According to r2SCAN+U and HSE06, AgNiCrF6 (P-31c) has an electronic permittivity of 2.41, an ionic permittivity of 2.78, a refractive index of 1.55, a birefringence of 0.051, a reflectance below the gap of 0.047 and an electronic polarisability of 9.31 Å³ per formula unit.

According to HSE06, CaHPO3·H2O (P21/c) has an electronic permittivity of 2.50, a refractive index of 1.58, a birefringence of 0.036, a reflectance below the gap of 0.051 and an electronic polarisability of 7.41 Å³ per formula unit.

At the r2SCAN and PBEsol level, GdTa3O9 (C2/m) shows an electronic permittivity of 5.75, an ionic permittivity of 36.7, a refractive index of 2.40, a birefringence of 0.162, a reflectance below the gap of 0.169 and an electronic polarisability of 22.3 Å³ per formula unit.

According to HSE06, SrMgAsF (P4/nmm) has an electronic permittivity of 5.54, a refractive index of 2.35, a birefringence of 0.398, a reflectance below the gap of 0.163 and an electronic polarisability of 11.9 Å³ per formula unit.

According to HSE06, BaZnTi2O6 (C2/c) has an electronic permittivity of 3.53, a refractive index of 1.88, a birefringence of 0.075, a reflectance below the gap of 0.093 and an electronic polarisability of 16.8 Å³ per formula unit.

Measurements on CuI (F-43m) find an electronic permittivity of 4.84. Measurements on CuI (marshite, F-43m) find a refractive index of 2.346 (at 589 nm, natural crystal). At the HSE06 level, wurtzite copper monoiodide shows an electronic permittivity of 5.07, a refractive index of 2.25, a birefringence of 0.024, a reflectance below the gap of 0.148 and an electronic polarisability of 7.35 Å³ per formula unit.

According to r2SCAN and HSE06, BaFeN2 (Cmce) has an electronic permittivity of 9.32, an ionic permittivity of 11.6, a refractive index of 3.05, a birefringence of 0.956, a reflectance below the gap of 0.257 and an electronic polarisability of 11.1 Å³ per formula unit.

According to r²SCAN, SrMgNiH4 (P213) has an electronic permittivity of 6.35, an ionic permittivity of 11.0, a refractive index of 2.52, a birefringence of 0.000, a reflectance below the gap of 0.187 and an electronic polarisability of 12.4 Å³ per formula unit.

According to HSE06, BiMnSe2Br (Pnma) has an electronic permittivity of 8.57, a refractive index of 2.93, a birefringence of 0.409, a reflectance below the gap of 0.241 and an electronic polarisability of 21.8 Å³ per formula unit.

At the r²SCAN level, RbTi2(PO4)3 (R-3c) shows an electronic permittivity of 3.63, an ionic permittivity of 11.1, a refractive index of 1.90, a birefringence of 0.044, a reflectance below the gap of 0.097 and an electronic polarisability of 26.4 Å³ per formula unit.

According to r²SCAN, Rb2Ca2Si3O9 (Pc) has an electronic permittivity of 2.49, an ionic permittivity of 4.22, a refractive index of 1.58, a birefringence of 0.011, a reflectance below the gap of 0.050 and an electronic polarisability of 20.5 Å³ per formula unit.

At the r2SCAN+rVV10 and HSE06 level, C6H12MnN8O2 (C2/c) shows an electronic permittivity of 2.77, an ionic permittivity of 1.61, a refractive index of 1.67, a birefringence of 0.332, a reflectance below the gap of 0.062 and an electronic polarisability of 24.3 Å³ per formula unit.